| Crystal | Symmetry | System | Method | Remark | Result | observed |
|---|---|---|---|---|---|---|
| triclinic MoWC2 | #2 | - | LDA (VWN) | doubtful: it includes the strain energy of another functional's geometry | energy of mixing from WC and MoC in the Cmcm structure -5.484 meV/atom | - |
| tetragonal HfZn3 | #139 | - | DFT (PBEsol) | - | volume 15.5 Å³ per atom | - |
| NaCl-type CdSe | - | +1.2% biaxial strain parallel to (110) | r2SCAN meta-GGA | - | density 6.822 g/cm³; mean distance to the nearest neighbour 2.846 Å; shortest distance from Cd to its first shell of neighbours 2.846 Å; longest distance from Cd to its first shell of neighbours 2.877 Å; strain normal to the (110) plane -0.997 % | unstrained CdSe (hexagonal, P63mc): density = 5.67 g/cm³ |
| orthorhombic Ga4Al2Sb5As | #21 | - | HSE06 hybrid DFT | - | energy of formation 0.04 eV per atom | - |
| rock-salt TaC | #225 | -1.6% biaxial strain parallel to (110) | N12 | - | volume 10.5 Å³ per atom | unstrained TaC (Fm-3m): volume = 11.04 Å³/atom (diffraction) |
| hexagonal RbY2InS4 | #187 | - | DD-r²SCANH | - | computed band gap 2.84 eV | - |
| rhombohedral LaNiAl4Ge2 | #166 | -2% biaxial strain parallel to (0001) | r²SCAN+rVV10 | - | volume 18.8 Å³ per atom | - |
| GaAl3N2P2 | Cmm2 | - | MACE-MPA-0 (machine-learned potential) | - | energy of formation -0.69 eV per atom | - |
| monoclinic Pb2Sn2Se3Te | #8 | - | r2SCAN meta-GGA | doubtful | mean electron mass 0.31 electron masses | - |
| tetragonal Ti4W | #87 | - | LDA (VWN) | - | density of states within about 0.2 eV of the Fermi level 1.613 states/eV per atom | - |
| Ag3Mg2BiO6 | C2/m | - | HSE06 hybrid DFT | - | volume 13.6 Å³ per atom | - |
| rhombohedral ScAgSeTe | #166 | - | WC | - | computed band gap 0.91 eV | - |
| monoclinic Ga2Al2As3Sb | #5 | -3% biaxial strain parallel to (001) | PET-OMAD-S+D3(BJ) (machine-learned potential) | - | lowest optical phonon at the zone centre (negative if imaginary) 57.39 cm⁻¹ | - |
| rhombohedral Pb3SnO6 | #148 | - | MACE-MPA-0+D3(BJ) (machine-learned potential) | - | shear modulus (Hill average) 46.43 GPa; Young's modulus (Hill average) 122.0 GPa; elastic constant C11 194.7 GPa; elastic constant C12 98.37 GPa; elastic constant C13 60.62 GPa; elastic constant C33 166.7 GPa | - |
| rhombohedral Sr2Y | #166 | in the Sr2Ca lattice | AM05 | - | computed band gap 0.00 eV | - |
| tetragonal Ti2Ge | #139 | - | mBEEF | doubtful: it includes the strain energy of another functional's geometry | energy of formation -0.50 eV per atom | - |
| tetragonal Sr2Ca2SbBiO | #107 | uniaxial strain ∥ [001]: +2%, transverse dimensions constant | DFT (PBEsol) | doubtful | mean electronic relative permittivity 9.530; long-wavelength refractive index (mean over directions) 3.087 | - |
| orthorhombic W2Ru | #65 | - | r2SCAN meta-GGA | - | density 17.00 g/cm³; mean distance to the nearest neighbour 2.656 Å; lattice constant a 4.411 Å; lattice constant b 13.51 Å; lattice constant c 3.074 Å; mean distance from the Ru site to its 8 nearest neighbours 2.741 Å | - |
| tetragonal AuIn5S4Se4 | #111 | - | DD-r²SCANH | - | computed smallest direct gap 1.285 eV | - |
| Hf2PbC MAX phase | - | - | DFT (PBEsol) | without LO-TO splitting | top optical phonon 601 cm⁻¹ | - |
| orthorhombic NbCuNi6 | #65 | -3% biaxial strain parallel to (001) | MN15-L | - | computed band gap 0.00 eV | - |
| tetragonal PbNb2GaSb2 | #115 | - | r2SCAN meta-GGA | without LO-TO splitting | top optical phonon 219 cm⁻¹ | - |
| hexagonal InGaO3 | - | -0.8% biaxial strain parallel to (11-20) | DFT (PBEsol) | - | computed band gap 1.54 eV | unstrained InGaO3 (β-Ga2O3 type, C2/m): band gap = 3.3 eV (approximate) |
| Nb3Al2 | P4/mbm | - | MACE-MPA-0 (machine-learned potential) | - | energy of formation -0.26 eV per atom | - |
| hexagonal CaMgAl | #189 | - | DFT-LDA | - | energy of formation -0.19 eV per atom | - |
| triclinic Ag2TlBiI4Br2 | #1 | in the Na2TlBiI4Br2 lattice | HSE06 hybrid DFT | - | computed smallest direct gap 2.998 eV | - |
| trigonal CsTiO6Cl | #149 | +1.2% biaxial strain parallel to (0001) | DFT (PBEsol) | - | lowest optical phonon at the zone centre (negative if imaginary) 33.09 cm⁻¹ | - |
| rhombohedral Ti2Pt2GeSn | #160 | - | PET-OMAD-S (machine-learned potential) | - | shear modulus (Hill average) 58.54 GPa; Young's modulus (Hill average) 155.4 GPa; elastic constant C11 234.5 GPa; elastic constant C12 112.6 GPa; elastic constant C13 103.4 GPa; elastic constant C33 245.1 GPa | - |
| triclinic TeSe3O | #1 | -1% biaxial strain parallel to (010) | DFT (PBEsol) | - | energy relative to the unstrained cell 0.506 meV/atom; mean in-plane stress, positive in tension -0.356 GPa | - |
| monoclinic Ba4AsBrCl4 | #8 | - | HSE06 hybrid DFT | - | computed band gap 2.33 eV | - |
| HfMoC2 | R3m | - | HSE12s | - | volume 11.2 Å³ per atom | - |
| rhombohedral In3Ga2As4Sb | #160 | +2% biaxial strain parallel to (0001) | r2SCAN meta-GGA | - | energy relative to the unstrained cell 7.915 meV/atom; mean in-plane stress, positive in tension 2.230 GPa | - |